Computed values

## Y4Zn3In [R-3m], +1% biaxial strain in the (11-20) plane
SevenNet-l3i5 (machine-learned potential) results
energy relative to the unstrained cell: 1.348 meV/atom
mean in-plane stress, positive in tension: 0.881 GPa

## Pt5Cu2Al7 [Cmmm]
r²SCAN results
density of states within about 0.4 eV of the Fermi level: 0.227 states/eV per atom

## Sr5CaO6 [C2/m], -1% biaxial strain in the (010) plane
r²SCAN results
energy relative to the unstrained cell: 2.300 meV/atom
mean in-plane stress, positive in tension: -2.044 GPa

## PdCrSe4 [P2/m], spin polarization neglected
LDA results
remark: doubtful: it includes the strain energy of another functional's geometry
energy relative to the ferromagnetic start: 439.4 meV per Cr atom

## CO2 (carbon dioxide) [Pnma], at 1 gigapascals
HSE06+D3 results
remark: without LO-TO splitting
highest zone-center phonon frequency: 2486 cm-1
lab value: CO2 (alpha-CO2 (cubic), Pa-3): highest zone-centre phonon 2344 cm⁻¹ (film, 65 K, infrared transmission spectroscopy)

## SmPd3B [Pm-3m]
r²SCAN results
volume: 16.4 Å³/atom
lab value: volume 14.36 Å³/atom (diffraction)

## 21H-silicon carbide, -1.5% biaxial strain parallel to (0001)
PBEsol results
volume: 10.1 Å³/atom
lab value: unstrained SiC (27-layer polytype, R3m): volume 10.34 Å³/atom (diffraction)

## BaAuSeF [P4/nmm]
revPBE0 results
calculated band gap: 2.04 eV

## Cs2SiF6 [Fm-3m]
G0W0+BSE results
binding energy of the lowest direct exciton: 1.655 eV
refractive index at 589 nm with excitons: 1.433
lab value: refractive index 1.38 (at 589.3 nm)

## ordered Hf0.5Ti0.5S1.25Se0.75 [Pm]
HSE06+D3 results
calculated band gap: 0.61 eV

## NiIn2AlO6 [R3]
r2SCAN-L results
density of states within about 0.2 eV of the Fermi level: 0.391 states/eV per atom
spin polarisation near the Fermi level: 100 %
largest spin moment on one atom: 0.907 μB

## C4H8N2S2 [C2/c]
HSE06+D3 results
calculated smallest direct gap: 5.215 eV